First-principles data

monoclinic MgCu2SiS2Se2 (space group C2), substitutional N on the S site (N_S), 1/8 substitution by PBEsol => calculated largest energy gap near the Fermi level 1.249 eV, calculated occupied-unoccupied gap 0.000 eV
rhombohedral AgNCO (space group R-3), substitutional Ge on the C site (Ge_C), with 8.33% germanium by AM05 => calculated largest energy gap near the Fermi level 1.996 eV, calculated occupied-unoccupied gap 1.996 eV
monoclinic ZnAl4GeN6 (space group Cm) by HISS => calculated largest energy gap near the Fermi level 5.254 eV, calculated occupied-unoccupied gap 5.254 eV
trigonal beryllium zinc telluride (BeZn3Te4) (space group P3m1) by HSE06 => calculated largest energy gap near the Fermi level 2.537 eV, calculated occupied-unoccupied gap 2.537 eV
2H-SnS2 (space group P-3m1), As substituting for S, 1 in 18 by HSE06+D3(BJ) => calculated largest energy gap near the Fermi level 1.369 eV, calculated occupied-unoccupied gap 0.000 eV; vs experiment: undoped SnS2 (hexagonal, P-3m1): band gap = 2.22 eV (300 K)
Rb3KNa2Bi2 (space group P3m1), neutral antisite K on the Rb sublattice (next to 4 Bi, 3 Na and 4 Rb), 32-atom cell by HSE06 => calculated largest energy gap near the Fermi level 0.384 eV, calculated occupied-unoccupied gap 0.384 eV
Na2SrPbCl6 (space group R3), neutral H interstitial, 40-atom cell by HSE06 => calculated largest energy gap near the Fermi level 3.634 eV, calculated occupied-unoccupied gap 1.614 eV, total spin magnetic moment of the cell 1 μ_B, maximum local spin moment 0.353 μ_B
tetragonal rubidium potassium sulfide (Rb3KS2) (space group P-4m2), substitutional P on the S site (P_S), 1/8 substitution by HSE06 (remark: doubtful) => calculated largest energy gap near the Fermi level 1.354 eV
tetragonal Ga2Te5 (digallium pentatelluride) (space group I4/m), substitutional Ca on the Te site (Ca_Te) (3-fold site), 1/20 substitution by PBEsol => calculated largest energy gap near the Fermi level 0.642 eV, calculated occupied-unoccupied gap 0.642 eV; vs experiment: Ga2Te5 (I4/m): smallest direct gap = 1.36 eV (film, optical absorption corrected for scattering)
triclinic SnGeSe4 (space group P1) by mBJ => calculated largest energy gap near the Fermi level 2.206 eV, calculated occupied-unoccupied gap 2.206 eV
GeSi7 (space group R3m), neutral Si-on-Ge antisite (site 1 of 2), 48-atom cell by r2SCAN+SOC => calculated largest energy gap near the Fermi level 0.707 eV, calculated occupied-unoccupied gap 0.707 eV
Ge3PO4F3 (space group P1) by WC => calculated largest energy gap near the Fermi level 4.162 eV, calculated occupied-unoccupied gap 4.162 eV
triclinic CsHS2O7 (space group P-1) by N12-SX => calculated largest energy gap near the Fermi level 7.646 eV, calculated occupied-unoccupied gap 7.646 eV
magnesium aluminate spinel (space group Fd-3m) by revM11 => calculated largest energy gap near the Fermi level 13.08 eV, calculated occupied-unoccupied gap 13.08 eV
AgTaO3 (space group R-3c), Nb substituting for Ta, 1 in 8 by HSE06 => calculated largest energy gap near the Fermi level 3.136 eV, calculated occupied-unoccupied gap 3.136 eV
orthorhombic perovskite strontium stannate (space group Pnma), substitutional Bi on the Sn site (Bi_Sn), 1/8 substitution by LDA (remark: doubtful: the moment doesn't fit the electron count, so bands are partly filled on this k-mesh) => calculated largest energy gap near the Fermi level 1.502 eV, calculated occupied-unoccupied gap 0.000 eV; vs experiment: undoped SrSnO3 (Pnma): band gap = 3.88 eV (powder, optical absorption edge)
trigonal Hf3Zr2S9Se (space group P3m1), neutral Se self-interstitial (Se_i), simulation box of 45 atoms by r2SCAN0 => calculated largest energy gap near the Fermi level 1.811 eV, calculated occupied-unoccupied gap 1.811 eV
orthorhombic scandium indium nitride (Sc5InN6) (space group Pmmm), substitutional As on the N site (As_N) (site 2 of 4), 1/12 substitution by DD-r2SCANH => calculated largest energy gap near the Fermi level 1.235 eV, calculated occupied-unoccupied gap 1.235 eV
orthorhombic indium gallium arsenide (InGaAs2) (space group Pmc21), neutral vacancy on the As sublattice (V_As) (site 2 of 2), simulation box of 32 atoms by HSE06 => calculated largest energy gap near the Fermi level 0.868 eV, calculated occupied-unoccupied gap 0.000 eV; vs experiment: Ga0.5In0.5As (alloy): band gap = 0.8 eV (polycrystal, 100 K, direct, n = 5e16 to 2.5e18 cm-3, photoconductivity)
triclinic HgZnC4N4S4 (space group P1), substitutional P on the S site (P_S), 1/8 substitution by r2SCAN+D3(BJ)-ATM (remark: doubtful: the cell isn't fully relaxed) => calculated largest energy gap near the Fermi level 1.379 eV, calculated occupied-unoccupied gap 1.128 eV
orthorhombic Si2GeSn (space group I212121) by HSE06 => calculated largest energy gap near the Fermi level 0.797 eV, calculated occupied-unoccupied gap 0.797 eV
orthorhombic lithium rhenium nitride (Li5ReN4) (space group Pmmn), substitutional Mo on the Re site (Mo_Re), 1/4 substitution by DD-r2SCANH => calculated largest energy gap near the Fermi level 2.602 eV, calculated occupied-unoccupied gap 2.019 eV, total spin magnetic moment of the cell 1 μ_B, maximum local spin moment 0.381 μ_B
hexagonal SiO2 (silica) (space group P6322), substitutional Cu on the Si site (Cu_Si), 1/12 substitution by GW (G0W0@r2SCAN) => calculated largest energy gap near the Fermi level 4.014 eV, calculated occupied-unoccupied gap 2.779 eV; vs experiment: undoped SiO2 (α-quartz, P3121): band gap = 8.9 eV
Ag2Al2S3Te (space group C2) by HSE06 => calculated largest energy gap near the Fermi level 2.634 eV, calculated occupied-unoccupied gap 2.634 eV